Calculated properties

formula & space group & theory & calculated band gap [eV] & expt. \\
\hline
Sr$_2$LaInSe$_5$ & Cmc2$_1$ & HSE06 & 2.14 & - \\
half-Heusler YPdBi & F-43m & HSE06 & 0.31 & band gap 0.1 eV (4.6 K, scanning tunnelling spectroscopy) \\
Li2PbTiCl8 & P-1 & HSE06 & 2.51 & - \\
KHgMnBr$_6$ & P$\bar{3}$1c & r2SCAN+U+rVV10 & 0.00 & - \\
Sc$_2$MgPt$_4$Ga & P4/mmm & r²SCAN & 0.00 & - \\
EuPaP$_2$ & R$\bar{3}$m & r²SCAN & 0.00 & - \\
NaLiS & P4/nmm & HSE06 & 4.21 & - \\
Ba$_{11}$(CN$_2$)$_2$N$_6$ & P4$_2$/mnm & r²SCAN & 0.62 & - \\